Calculated properties

Ca₄Pt₂FeNiN₂ (space group I4/mmm, #139), (001) plane strained biaxially by +1.6% | HSE06 (remark: doubtful) | highest spin moment of any atom: 2.744 Bohr magnetons
KGdTe₂ (space group R-3m, #166), +0.8% strain applied along the [0001] axis | r²SCAN+SOC | highest spin moment of any atom: 6.782 Bohr magnetons | largest orbital moment magnitude on any atom: 0.010 Bohr magnetons
manganese thiochromite (MnCr₂S₄) (space group P-1, #2) | r2SCAN (remark: doubtful) | highest spin moment of any atom: 4.333 Bohr magnetons; vs observed: MnCr2S4 (Fd-3m): ordered moment = 4.7 μB (powder, for Mn, 4.2 K, neutron diffraction)
MoN₂F₄ (space group P-1, #2), at 4 GPa | N12-SX | highest spin moment of any atom: 1.741 Bohr magnetons
SrVF6 (space group R-3m), -1% biaxial strain in the (11-20) plane | revTPSS | highest spin moment of any atom: 0.920 Bohr magnetons
MoZnInF6 (space group P312) | LDA | highest spin moment of any atom: 2.408 Bohr magnetons
Ba₂V₃O₉ (space group P2₁, #4), (001) plane strained biaxially by -0.5% | HSE06 | highest spin moment of any atom: 0.780 Bohr magnetons | elastic strain energy: 0.270 meV/atom | direction-averaged in-plane stress σ_ip (positive for tension): -0.570 GPa
AgCuAsO₄ (space group I-4, #82), +1.5% [100]/[001] shear strain | r2SCAN | highest spin moment of any atom: 0.660 Bohr magnetons | elastic strain energy: 0.207 meV/atom | shear stress: 0.328 GPa